Formula, Space group, Case, Functional, Remark, Result, measured
GeSi₂O₆, C222, -, LDA+U, -, calculated bandgap 4.45 eV, -
Li₂SrTa₂Te₇, I4/mmm, -, DFT (PBE), -, E_f -0.46 eV atom⁻¹, -
Pb2SeTe, R-3m, -, DFT (PBE), -, average volume per atom 32.6 Å3/atom, -
LaNi2P2, I4/mmm, +1.2% shear strain between [110] and [001], DFT (PBE), -, density of states within about 0.2 eV of the Fermi energy 0.388 states/eV per atom; energy relative to the unstrained structure 0.691 meV per atom; shearing stress (τ) 1.186 GPa, -
In₇GaAs₈, Pmm2, -, DFT (PBEsol), -, average volume per atom 27.5 Å3/atom, -
LiC, Immm, +3% uniaxial strain along [001], PBEsol0, -, calculated bandgap 5.21 eV, -
bct Sn, I4/mmm, -, DFT (r2SCAN), -, average volume per atom 27.1 Å3/atom, volume = 29.51 Å³/atom (diffraction)
Ba₂LiScO₄, P4/mmm, -, RPBE, -, hole conductivity effective mass (directional harmonic mean) 0.970 m_e, -
Nb2AsP, Imm2, -2.25% biaxial strain in the (001) plane, DFT-LDA, -, "density of states within about 0.2 eV of the Fermi energy 0.192 states/eV per atom; energy relative to the unstrained structure 19.40 meV per atom; average in-plane normal stress (+ tensile, − compressive) -8.458 GPa", -
Pt₂LaZn, P4/mmm, -, PET-OMAD-S (machine-learned potential), -, average volume per atom 18.6 Å3/atom, -
Li₂TaNbO₆, R3̄, -, DFT-LDA, doubtful, hole conductivity effective mass (directional harmonic mean) 1.633 m_e, -
WMo2N3, P-3m1, -, DFT (r2SCAN), -, theoretical density 11.51 g/cc; average distance from each atom to its closest neighbor 2.172 Å; unit-cell edge length a 2.849 Å; lattice parameter c 17.16 Å, -
Mg2GeSiO6, R3, +2% biaxial strain in the (0001) plane, DFT (PBEsol), -, unit-cell edge length a 4.959 Å; lattice parameter c 13.52 Å; theoretical density 4.243 g/cc; average distance from each atom to its closest neighbor 1.872 Å; shortest Si–neighbor distance in the first coordination shell 1.794 Å; first-shell Si bond distance (max.) 1.860 Å, -
SnGe₃Si₂N₈, C2, -, DFT (PBE), -, calculated bandgap 1.98 eV, -
4H-Ge, -, -3% biaxial strain in the (10-10) plane, GFN1-xTB (tight binding), -, average volume per atom 23.6 Å3/atom, unstrained Ge (Fd-3m): volume = 22.63 Å³/atom (diffraction)
ScNi₅, P6/mmm, -, DFT (PBE), -, unit-cell edge length a 4.748 Å; lattice parameter c 3.964 Å; theoretical density 7.262 g/cc; average distance from each atom to its closest neighbor 2.447 Å; shortest Ni–neighbor distance in the first coordination shell 2.374 Å; first-shell Ni bond distance (max.) 2.410 Å, "a = 4.69, c = 3.887 Å (diffraction)"